| Formula | Space group | experiment | Method | Result |
|---|---|---|---|---|
| Ca2AlTaO6 | P21/c | - | HSE06 | formation energy from the elements -3.2 eV/atom |
| TmZn | Pm-3m | shear modulus = 38.1 GPa (single crystal, 300 K, Hill average of measured single-crystal elastic constants), Young's modulus = 97 GPa (single crystal, 300 K, Hill average of measured single-crystal elastic constants), Poisson's ratio = 0.27 (single crystal, 300 K, Hill average of measured single-crystal elastic constants), C11 = 103.03 GPa (300 K), C12 = 55.23 GPa (300 K) | vdW-DF2 | rigidity modulus μ of the isotropic aggregate 27.1 GPa; polycrystalline elastic modulus E 70.4 GPa; isotropic Poisson's ratio 0.296; second-order elastic constant C11 82.2 GPa; second-order elastic constant C12 45.4 GPa; second-order elastic constant C13 45.4 GPa |
| B1 TaC | - | a = 4.454 Å (cubic) | PBEsol | a 4.440 Å |
| PrB6 | Pm-3m, no. 221 | volume = 10.00 Å³/atom (diffraction) | r2SCAN0 | average volume per atom 10 Å³/atom |